Calculated properties

## ordered Ge0.5Si2.5N4 in R-3m, at 3 GPa
GGA-PBEsol results
mean atomic volume: 9 Å³/atom

## HfAl in P-6m2
MACE-MPA-0 (machine-learned potential) results
mean atomic volume: 19 Å³/atom

## EuGeN2 in P3m1
SevenNet-l3i5 (machine-learned potential) results
remark: doubtful: it relaxed to a cell whose proportions differ from the given one's by over 8%
mean atomic volume: 16 Å³/atom

## rock-salt PSc
GGA-PBE results
mean atomic volume: 19 Å³/atom
lab value: volume 18.74 Å³/atom (diffraction)

## AlGaZnO4 in R3m
MACE-MPA-0 (machine-learned potential) results
mean atomic volume: 11 Å³/atom

## YSi2 in P6/mmm
GGA-PBEsol results
mean atomic volume: 19 Å³/atom
lab value: volume 17.71 Å³/atom (diffraction)

## Ba2CuO6Te in I4/mmm
SevenNet-0 (machine-learned potential) results
mean atomic volume: 14 Å³/atom
lab value: Ba2CuO6Te (I4/m): volume 13.50 Å³/atom (diffraction)

## Al3P2As in P3m1, +1.5% uniaxial strain along [0001]
MS2 results
mean atomic volume: 21 Å³/atom

## Cs2AgScCl6 in Fm-3m
GGA-PBEsol results
mean atomic volume: 27 Å³/atom

## Cd2HgSeTe2 in P3m1
PET-OMat-S+D3(BJ) (machine-learned potential) results
mean atomic volume: 33 Å³/atom

## ClRb in P6_3/mmc
PET-MAD-S 1.6 (machine-learned potential) results
mean atomic volume: 45 Å³/atom
lab value: ClRb (Fm-3m): volume 35.63 Å³/atom (diffraction)

## BGe2Ta in P3m1
rSCAN results
mean atomic volume: 17 Å³/atom